Computed values

## tetragonal ZnIn2SnP4(103) surface (space group I-42m)
r2SCAN results
surface formation energy: 0.85 J m-2

## chalcopyrite CdGeP2, temperature: 300, mass of: Cd, mass: 24.3
Boltzmann equation in r²SCAN, with Cd's mass set to 24.3 results
directionally averaged κ_L at room temperature from the r2SCAN phonon BTE with one element's mass altered: 23.55 W/m-K
lattice thermal conductivity along the most conductive direction at room temperature (BTE, r2SCAN, atomic mass of one element changed): 25.27 W/m-K
lattice thermal conductivity along the least conductive direction at room temperature (BTE, r2SCAN, one element's atomic mass modified): 22.69 W/m-K
ratio of κ_ph along the most conductive direction to that along the least conductive at room temperature with one element assigned a different mass (Boltzmann transport, r²SCAN meta-GGA): 1.11
κ_lat (avg., isotopically pure, 300 K, r2SCAN-BTE, mass of one element modified): 24.56 W/m-K
average frequency-normalised phonon broadening at room temperature from Boltzmann transport in r2SCAN with a modified mass for one element: 1.08 %

## monoclinic Cu2CdGeTe2S2 (space group C2)
HSE06 results
calculated smallest direct gap: 1.09 eV
calculated band gap with SOC: 1.01 eV

## orthorhombic Sr2Sn (space group Pnma)
Boltzmann equation in r²SCAN results
fractional contribution of intermode tunnelling to κ_ph at room temperature from the phonon Boltzmann equation in r2SCAN: 11.88 %
lattice thermal conductivity anisotropy ratio κ_max/κ_min at room temperature (BTE, r2SCAN): 1.06
κ_lat along the lowest-conductivity axis (T = 300 K, BTE, r²SCAN): 1.02 W/m-K
⟨Γ/ω⟩ (phonon BTE, r2SCAN, 300 K): 2.04 %
r²SCAN-calculated mean κ_ph at room temperature: 1.06 W/m-K

## Nb2S (space group C2/m)
isotropic Eliashberg theory in r²SCAN results
isotropic Migdal–Eliashberg critical temperature: 3.7 K

## YZr4Ru5 (space group P4/mmm)
anisotropic Eliashberg theory in r²SCAN results
anisotropic Migdal–Eliashberg critical temperature T_c (r²SCAN, SOC-corrected where applicable): 0.0 K

## chalcopyrite AgAlSe2 (space group I-42d)
HSE06 results
calculated energy band gap: 2.32 eV
expt.: band gap 2.55 eV

## rhombohedral perovskite LaAlO3
HSE06, of the electrons alone, at long wavelengths results
refractive index (RI): 2.041
Δn: 0.017
expt.: refractive index 2 (single crystal, at 611 nm)

## tetrarooseveltite (BiAsO4)
r²SCAN+rVV10 results
total magnetic moment per atom: 0.00 μB/atom

## hexagonal Pr5CuBi3 (space group P63/mcm)
r²SCAN+rVV10 results
formation energy per atom: -0.86 eV per atom

## tetragonal ordered InSb0.5As0.5 (space group I-42d)
HSE06 results
calculated smallest direct gap: 0.32 eV
expt.: InSb0.5As0.5 (alloy, zinc blende, F-43m): band gap 0.11 eV (film, 5 K, magneto-infrared transmission)

## orthorhombic Zr3GaC(150) surface (space group Cmcm)
r2SCAN results
surface formation energy: 1.98 J m-2

## monoclinic HfVO4 (space group P2/c), temperature: 300
HSE06 results
4-phonon scattering normalised by total scattering for heat-transporting modes at room temperature (phonon Boltzmann equation, HSE06 hybrid DFT): 3.7 %
Λ_50 at room temperature (phonon BTE, HSE06): 39.0 nm

## rhombohedral As2Se3 (space group R-3m)
HSE06 results
calculated smallest direct gap: 0.86 eV
expt.: As2Se3 (phase not stated): smallest direct gap 2.0 eV (single crystal, 300 K, optical absorption)

## orthorhombic Cu3SbS3 (space group P212121)
DD-r²SCANH with spin-orbit coupling results
calculated energy band gap: 1.84 eV
expt.: Cu3SbS3 (phase not stated): band gap 1.83 eV (approximate value)

## ζ-Nb2O5, non-spin-polarized
r2SCAN results
V/N: 12.1 Å3/atom
expt.: Nb2O5 (C2/c): volume 11.91 Å³/atom (diffraction)

## orthorhombic Ti3W2MoB4 (space group Amm2)
r2SCAN results
total magnetic moment per atom: 0.00 μB/atom

## orthorhombic PrRe2Si2 (space group Imma)
linear response in r²SCAN results
λ_ep (r2SCAN): 0.28

## rhombohedral Cs4BaV6O18 (space group R3c)
r²SCAN+U results
V/N: 19.4 Å3/atom

## Mg2GaPN4 (space group Pmn21)
AMSET without the carriers' screening of phonons (r²SCAN's bands fitted to HSE06's, with spin-orbit coupling) results
n-type carrier mobility at 600 K computed with AMSET: 55 cm² V⁻¹ s⁻¹
peak n-type thermoelectric power factor S²σ at 600 K from AMSET: 2.8 μW/(cm K²)
n-type Seebeck coefficient S (10¹⁹ cm⁻³, 600 K, AMSET): -213 uV/K
peak dimensionless figure of merit for electron carriers at 600 K with an assumed phonon thermal conductivity κ_ph: 0.15
μ_e (AMSET, 600 K, second-best axis): 50 cm² V⁻¹ s⁻¹
electron POP scattering rate at 600 K (undoped crystal): 80.0 per ps

## rhombohedral Sb4Se2S (space group R-3m)
Meep, on r²SCAN+D4 results
WGP ER (λ = 248 nm): 21.6 dB
TM transmittance of the wire-grid polarizer at 248 nm: 52 %

## C40 TaGe2
r2SCAN results
rms Fermi velocity: 4.74 10⁵ m/s
ħω_p,a: 3.82 eV
ω_p (E ∥ b): 3.82 eV
c-axis plasma frequency: 3.88 eV

## Hf2BN (space group Cmcm)
rev-vdW-DF2 results
formation energy per atom: -1.33 eV per atom

## tetragonal Na2Ga7Ge (space group P-4m2)
r2SCAN results
calculated energy band gap: 0.00 eV

## huntite-type SmAl3(BO3)4
r²SCAN+rVV10 results
density ρ: 4.28 g/cc
formation energy ΔE_cp relative to the most competing phases: -13 meV atom⁻¹

## rhombohedral Mg2Pd3In(11-23) surface (space group R-3m)
r2SCAN results
surface formation energy: 0.94 J m-2

## α-BiTaO4
r2SCAN results
density ρ: 9.05 g/cc
formation energy ΔE_cp relative to the most competing phases: -31 meV atom⁻¹
energy of cohesion: 5.99 eV per atom
expt.: BiTaO4 (phase not stated): density 9.149 g/cm³ (from XRD lattice parameters)

## orthorhombic Rb2Zn5As4(001) surface (space group Cmcm)
r2SCAN results
surface formation energy: 0.42 J m-2

## monoclinic Mg2V4O9 (space group C2/c)
r2SCAN results
V/N: 9.9 Å3/atom

## monoclinic Ti(CO3)2 (space group P21/c)
Boltzmann equation in r²SCAN results
⟨Γ/ω⟩ (phonon BTE, r2SCAN, 300 K): 8.55 %

## Nb3Te4 (space group P63/m)
r²SCAN, Reuss's bound at 300 K results
bulk modulus in the Reuss approximation at room temperature from the r2SCAN meta-GGA: 56.8 GPa
expt.: bulk modulus 70 GPa (synchrotron powder X-ray diffraction in a diamond anvil cell)

## CuInAl4S8 (space group R3m)
r2SCAN results
compression modulus: 92 GPa